| crystal | space group | case | method | remark | result | experiment |
|---|---|---|---|---|---|---|
| triclinic SrAg2GeS2Se2 | P1, #1 | - | B3LYP | - | calculated band gap 1.51 eV | - |
| orthorhombic MnBAsO | Pmc2_1, #26 | pressure: 12 GPa | GGA-PBEsol | - | maximum distance from B to its first-shell neighbors 1.374 Å; volumetric change -13.54 % | - |
| orthorhombic Ta2Ni2GeSi | Pmc2_1, #26 | - | GGA-PBEsol | - | formation energy from the elements -0.63 eV/atom | - |
| Zn2SiS4 | I-42d | - | GGA-PBEsol | - | calculated lowest direct bandgap 2.318 eV | - |
| Y3As2Bi | P-3m1 | P-3m1 order with 33% unlike pairs | r²SCAN | - | calculated band gap 0.00 eV | - |
| PbMg4Se2Te3 | I-4m2 | - | r²SCAN | - | formation energy from the elements -1.02 eV/atom | - |
| C4Br4S3 | P-1 | -1.5% biaxial strain in the (010) plane | LDA | doubtful | orientationally averaged effective hole mass (harmonic average) 3.447 m₀ | - |
| tetragonal Mo2Co | I4/mcm, #140 | under uniaxial strain of -0.75% in the [110] direction | r²SCAN | - | mean ε_trans 0.256 % | - |
| Mg2Cu3Ge | P63/mmc | - | r²SCAN | - | ρ 5.966 g/cc; average distance from each atom to its closest neighbor 2.594 Å; length of lattice vector a 5.008 Å; cell parameter along the c axis 7.994 Å; average distance from the Mg site to its 16 nearest neighbors 2.943 Å | a = 5.058, c = 8.051 Å (Cu3Mg2Si type, hexagonal, single crystal) |
| rhombohedral Na3YCl6 (sodium yttrium chloride) | R-3, #148 | - | PET-OMAD-S+D3(BJ) (machine-learned potential) | - | V/N 25.1 Å³/atom | Na3YCl6 (P21/c): volume 25.23 Å³/atom (293 K, diffraction) |
| trigonal Sn6Ge5Si5 | P3m1, #156 | ε_biax = +1% in the (0001) plane | SOGGA | - | V/N 26.1 Å³/atom | - |
| La3AuN3 | P4/mmm | - | MACE-MPA-0 (machine-learned potential) | without LO-TO splitting | top zone-centre optical mode 456 cm⁻¹ | - |
| 6R-tantalum diselenide | - | - | r2SCAN+rVV10 | - | V/N 22.0 Å³/atom | TaSe2 (P63/mmc): volume 21.58 Å³/atom (diffraction) |
| Ta2O5 | C2/m | at 12 GPa | TM | - | optical transition energy (median) 6.876 eV | - |
| monoclinic RbAg2AuSe2 | C2/m, #12 | - | HISS+SOC | - | calculated band gap 2.56 eV | - |
| monoclinic C16H10HgN4S4 | C2, #5 | ε_biax = -1.6% in the (001) plane | HSE06+D3 | - | V/N 12.6 Å³/atom | unstrained C16H10HgN4S4 (C2): volume 12.51 Å³/atom (105 K, diffraction) |
| cubic MgO (magnesia) | Pm-3m, #221 | pressure: 4 GPa | r²SCAN | - | electron band mass 0.32 m₀ | - |
| monoclinic Ir2Ge3 | C2/c, #15 | - | r²SCAN | - | average distance from the Ir site to its 6 nearest neighbors 2.486 Å | - |
| tetragonal Sc5Ag4Al | P4/mmm, #123 | ε_biax = -0.75% in the (100) plane | LDA | - | average DOS within approximately ±0.2 eV of the Fermi level 0.788 states/eV per atom; energy difference ΔE with respect to the unstrained lattice 0.570 meV per atom; average in-plane stress (tensile positive) -0.652 GPa | - |
| InGaSb2 | P3m1 | - | PET-OMat-S (machine-learned potential) | without LO-TO splitting | top zone-centre optical mode 189 cm⁻¹ | - |
| orthorhombic AlGaS2Se | Cmc2_1, #36 | - | MACE-MPA-0+D3(BJ) (machine-learned potential) | - | compression modulus 41 GPa | - |
| tetragonal Hf2MoCo6Al3 | P4/mmm, #123 | - | GGA-PBEsol | - | length of lattice vector a 2.984 Å; cell parameter along the c axis 17.48 Å; ρ 9.468 g/cc; average distance from each atom to its closest neighbor 2.547 Å; minimum first-shell coordination distance d_min of Mo 2.560 Å; maximum distance from Mo to its first-shell neighbors 2.984 Å | - |
| monoclinic Ca2La2Pd2CuAg | Cm, #8 | - | rev-vdW-DF2 | - | average DOS within approximately ±0.2 eV of the Fermi level 0.688 states/eV per atom | - |
| rhombohedral CuNbSe3 | R-3, #148 | - | MACE-MPA-0 (machine-learned potential) | - | lowest zone-centre optic mode frequency (negative when imaginary) 18.13 cm⁻¹ | - |
| Fe12GaGe3 | Imm2 | spins ferromagnetic | SOGGA | - | total magnetic moment per atom 1.55 μB per atom | - |
| brannerite-type zinc metavanadate | C2/m, #12 | under uniaxial strain of -2% in the [001] direction | r²SCAN | - | calculated band gap 2.36 eV | unstrained ZnV2O6 (C2/m): band gap 2.09 eV (powder, diffuse reflectance) |
| hexagonal In2ZrC | P6_3/mmc, #194 | - | GGA-PBEsol | - | compression modulus 102 GPa | - |
| LaFeSi | P4/nmm | +3% biaxial strain in the (100) plane, other dimensions held | r2SCAN+SOC | - | average DOS within approximately ±0.2 eV of the Fermi level 0.935 states/eV per atom; energy difference ΔE with respect to the unstrained lattice 14.59 meV per atom; average in-plane stress (tensile positive) 3.560 GPa | - |
| monoclinic Ga2S3 (gallium sesquisulfide) | Cm, #8 | - | GLLB-SC | - | calculated band gap 2.97 eV | Ga2S3 (monoclinic, Cc): band gap 3.05 eV (single crystal, 300 K, thermoreflectance) |
| CdZn3Se3Te | R3m | - | evGW0@r2SCAN | - | calculated band gap 1.91 eV | - |
| monoclinic As2SeOBr2 | Pm, #6 | - | rVV10 | - | electron band mass 0.42 m₀ | - |
| scheelite-type PWO | I4_1/a, #88 | under uniaxial strain of -0.5% in the [001] direction | HSEsol | - | calculated band gap 4.43 eV | unstrained PbWO4 (I41/a): optical gap 4.2 eV (room-temperature reflectance maximum) |